compound, symmetry, experiment, functional, spin moment at the Mn site [μB]
Mn3Sn, P63/mmc, "ordered moment = 3 μB (hexagonal, AB-stacked breathing kagome, for Mn, neutron diffraction)", rVV10, 1.88